DFT results

Experiment gives ZnSiP2 (I-42d) an electron mass of 0.11 m_e (300 K, Hall effect). With r²SCAN, we obtain for chalcopyrite-type ZnSiP2 a mean electron effective mass of 0.34 m_e.
With PET-OMat-S (machine-learned potential), we obtain for LaAgOS in P3m1 (-0.8% biaxial strain in the (0001) plane) an energy relative to the unstrained cell of 1.661 meV/atom and a mean in-plane stress, positive in tension of -1.548 GPa.
Experiment gives Ba3MgNb2O9 (P-3m1) a highest zone-centre phonon of 789 cm⁻¹ (Raman spectroscopy). Calculations on 1:2 ordered perovskite Ba3MgNb2O9 with BLYP (remark: without LO-TO splitting) yield a highest zone-center phonon frequency of 737 cm-1.
Calculations on Bi4 S3 Te3 in Cm, no. 8 (+1.6% biaxial strain in the (100) plane) with PBE+D3(BJ) yield a volume of 30 Å³/atom.
Calculations on Ti5Al2C3 MAX phase (+3% biaxial strain in the (0001) plane, other dimensions held) with GGA-PBEsol yield a density of states within about 0.2 eV of the Fermi level of 0.309 states/eV per atom.
With LDA, we obtain for MgB2SnO6 in R-3 a formation energy of -2.5 eV/atom.
Experimentally, Fe1 Ni1 (P4/mmm) has a volume of 11.49 Å³/atom (diffraction). With AM05, we obtain for Fe1 Ni1 in Pm-3m, no. 221 a volume of 11 Å³/atom.
Measurements on GaTe (C2/m) find a formation enthalpy of -78 kJ/mol (298 K, calorimetry). With PBE+D3(BJ), we obtain for hexagonal GaTe in P63/mmc a formation energy of -0.3 eV/atom.
With PBE+U, we obtain for Nd2CrSbO6 in I4mm a volume of 15 Å³/atom.
Calculations on ZrGe2SiTe8 in C2/m with HSE06 yield a calculated band gap of 0.0 eV.
With PBE+D2, we obtain for Mo1 Se1 Te1 in Imm2, no. 44 (Imm2 order with 65% unlike pairs) (remark: doubtful: it includes the strain energy of another functional's geometry) an energy relative to the C2/m order of -2.656 meV/atom.
Calculations on Cu1 In3 in P6_3/mmc, no. 194 with GGA-PBEsol yield a density of states within about 0.2 eV of the Fermi level of 0.379 states/eV per atom.
With GGA-PBEsol, we obtain for Cd1 In4 Mg1 O8 in F-43m, no. 216 (-1% uniaxial strain along [110]) an energy relative to the unstrained cell of 0.676 meV/atom and a uniaxial stress, positive in tension of -1.442 GPa.
With GGA-PBE, we obtain for Al1 C1 Ta1 Ti1 in R3m, no. 160 (-1.5% uniaxial strain along [11-20]) a volume of 14 Å³/atom.
Calculations on Pb2SSe in R-3m (+2.4% biaxial strain in the (10-10) plane) with PET-OMAD-S (machine-learned potential) yield a volume of 28 Å³/atom.
With GGA-PBE, we obtain for Ag1 H1 O6 V2 in R3, no. 146 a hole mass (harmonic mean over directions) of 1.679 m_e.